compound & symmetry & theory & calculated band gap [eV] & observed \\
\hline
TaTiC$_{2}$ & I4$_{1}$/amd, No. 141 & r²SCAN & 0.0 & - \\
SnBa$_{3}$S$_{5}$ & I4/mcm, No. 140 & HSE06 & 2.7 & - \\
Al$_{5}$Na$_{3}$Se$_{8}$ & P422, No. 89 & HSE06 & 2.8 & - \\
Cu$_{2}$Sr$_{8}$Li$_{2}$NaSi$_{4}$Cl$_{5}$ & P2/m, No. 10 & HSE06 & 0.3 & - \\
W$_{13}$Ta$_{3}$Rb$_{3}$S$_{32}$ & P$\bar{6}$m2, No. 187 & HSE06 & 2.2 & - \\
Fe5Al8 & I-43m & r²SCAN & 0.0 & - \\
CdBeGe$_{2}$As$_{4}$ & Pc, No. 7 & HSE06 & 1.0 & - \\
K3YH6 & P21/c & HSE06 & 4.0 & - \\
Y5IrSn3 & Pnma & r²SCAN & 0.0 & - \\
InLiO$_{2}$ & Pmm2, No. 25 & HSE06 & 2.9 & InLiO2 (I41/amd): optical gap = 4.0 eV (from a Tauc plot, at an unstated temperature, by diffuse reflectance, on a powder) \\
Ti$_{2}$Hf$_{7}$Ge$_{2}$N$_{8}$ & P$\bar{6}$m2, No. 187 & r²SCAN & 0.0 & - \\
V6CrIr & I4/mmm & r²SCAN & 0.0 & - \\
AgMg2GaSe4 & Pmn21 & HSE06 & 2.6 & - \\
AuSr$_{16}$Tl$_{15}$Br$_{32}$Cl$_{16}$ & Cm, No. 8 & HSE06 & 4.3 & - \\
Hf$_{15}$Ca$_{16}$PoO$_{48}$ & P$\bar{1}$, No. 2 & PBE0 & 5.6 & - \\
LaBiOS2 & P21/m & r2SCAN+rVV10 & 1.0 & LaBiOS2 (tetragonal layered, CeOBiS2 type, P4/nmm): band gap = 1.0 eV (powder, diffuse reflectance) \\